{"compound": "InSb3Se3Te3", "system": "sheet", "method": "PBE", "remark": "doubtful", "ionization energy [eV]": 5.31}
{"compound": "LaYO3", "space_group": "P3m1", "system": "(11-20) surface, 5.7 Å film", "method": "PBE", "ionization energy [eV]": 3.84}
{"compound": "ordered GaTe0.5S0.5", "system": "2D sheet", "method": "HSE06", "remark": "doubtful", "ionization energy [eV]": 5.26}
{"compound": "cubic AlSb(110) slab", "system": "film 8.7 angstroms in thickness", "method": "PBEsol", "ionization energy [eV]": 4.89, "observed": "ionisation energy = 5.15 eV (single crystal, (110) face, photoelectric threshold)"}
{"compound": "SnGe", "space_group": "P3m1", "system": "(11-20) surface, 4.3 Å film, hydrogen-capped", "method": "LDA", "ionization energy [eV]": 5.06}
{"compound": "β-GaSe", "space_group": "P63/mmc", "system": "sheet, 2 layers", "method": "r2SCAN", "ionization energy [eV]": 5.72, "observed": "GaSe (P-6m2): ionisation energy = 5.4 eV (ultraviolet photoemission in ultrahigh vacuum)"}
{"compound": "Si-XII(10-10) slab", "system": "H-terminated 8.9 Å slab", "method": "PW91", "ionization energy [eV]": 4.76}
{"compound": "ordered CdS0.5Se0.5(11-20) slab", "space_group": "P3m1, No. 156", "system": "film 6.4 angstroms in thickness", "method": "HSE06@PBE", "ionization energy [eV]": 6.56}
{"compound": "Bi4Sb2Te9", "space_group": "C2/m, No. 12", "system": "2D sheet, 2L", "method": "PBE+D3(BJ)", "ionization energy [eV]": 4.86}
{"compound": "Al5GaN6(10-10) slab", "space_group": "P31m, No. 157", "system": "film 14.1 angstroms in thickness", "method": "HSE06", "ionization energy [eV]": 6.64}
{"compound": "As2CdPb2(100) slab", "space_group": "Cmc21, No. 36", "system": "film 6.7 angstroms in thickness", "method": "PBEsol", "ionization energy [eV]": 3.98}
{"compound": "PbSe", "space_group": "Cmcm, No. 63", "system": "2D sheet, 3L", "method": "PBEsol", "ionization energy [eV]": 4.49}